DFT results

We ran SevenNet-l3i5 (machine-learned potential) on NbYO4 [P-4m2, tetragonal] (at p = 3 GPa) and found that its volume is 11.5 Å^3/atom. In the lab, NbYO4 (C2/c) at ambient pressure shows a volume of 12.36 Å³/atom (diffraction). When HfPbLi2Se4 [Pmm2, orthorhombic] (at p = 2 GPa) is calculated with DFT-LDA, the volume is 21.3 Å^3/atom. We ran MACE-MPA-0 (machine-learned potential) on Ta3W2C5 [R-3m] (at 2 GPa) and found that its volume is 10.8 Å^3/atom. We ran PBE+U on CrMg2SeO8 [Amm2, orthorhombic] and found that its volume is 12.8 Å^3/atom.